Calculated properties

Crystal & Space group & Functional & Atomic volume [Å^3/atom] & observed \\
\hline
Ba2ZnBr6 & No. 148 & r²SCAN & 31.3 & - \\
K2Cd(SeO4)2·2H2O & No. 2 & r2SCAN+rVV10 & 12.7 & volume = 13.14 Å³/atom (diffraction) \\
ZrOSe & No. 62 & r²SCAN & 18.5 & - \\
TiGa2 & No. 65 & r²SCAN & 15.4 & - \\
CsGaO2 & Imma & r²SCAN & 21.1 & - \\
AuGa8 & R-3m & r²SCAN & 18.5 & - \\
Li4ZnO3 & No. 119 & r2SCAN+rVV10 & 8.9 & - \\
Na2HgSnS4 & No. 121 & r²SCAN & 26.9 & - \\
LuTaW4 & No. 216 & r²SCAN & 18.1 & - \\
WB2Se2S2 & P-6m2 & rev-vdW-DF2 & 16.6 & - \\
Cd2(SO4)S & I-42d & r²SCAN & 17.9 & - \\
YRe2 & No. 227 & r²SCAN & 18.6 & - \\
LaBiO3 & No. 62 & r2SCAN+rVV10 & 16.3 & - \\
BaCaPCl & No. 160 & r2SCAN+rVV10 & 29.8 & - \\
MgRhH3 & No. 221 & PBEsol & 8.4 & - \\
NbO2F & Cmmm & r²SCAN & 16.3 & - \\